DFT results

Si2V [Pnma, No. 62]
functional: PBEsol
computed band gap Eg: 0.00 eV
experiment: Si2V (P6222): band gap = 0 eV (a metal, no gap)

GeNiO3 [R-3, No. 148], 25% unlike-species pairs, R-3 ordering
functional: vdW-DF-C09
computed band gap Eg: 0.88 eV

Ag2AlBaS4 [I-42m, No. 121]
functional: HSE06
computed band gap Eg: 0.00 eV

MnO4Ti [P21/c, No. 14], (001) in-plane biaxial strain of +2%, no out-of-plane cell relaxation
functional: r2SCAN
computed band gap Eg: 0.92 eV

CsOsBr6 [R-3m], at 1 GPa
functional: vdW-DF2
remark: doubtful: the gap is so narrow that the bands may be crossed or inverted
computed band gap Eg: 0.08 eV

KNbO3 [P4mm, No. 99], under biaxial strain of -1% in the (110) plane
functional: DD-RSH-CAM
computed band gap Eg: 3.78 eV

Al5CoRuTa [Pmm2, No. 25]
functional: r²SCAN+rVV10
computed band gap Eg: 0.00 eV

C4H4TlI3N2 [P-1, No. 2]
functional: optB88-vdW
computed band gap Eg: 1.81 eV

Ag2GeHgS4 [I-42m, No. 121]
functional: PBEsol
remark: doubtful: the gap is so narrow that the bands may be crossed or inverted
computed band gap Eg: 0.09 eV

Al2AsBiH2Rb2 [Pm, No. 6]
functional: N12-SX
computed band gap Eg: 1.97 eV

zinc-blende OSr
functional: B3PW91
computed band gap Eg: 4.22 eV
experiment: OSr (Fm-3m): band gap = 5.7 eV

β-acetonitrile (C2H3N) [Cmc21], at 1 GPa
functional: evGW0@r²SCAN
computed band gap Eg: 10.87 eV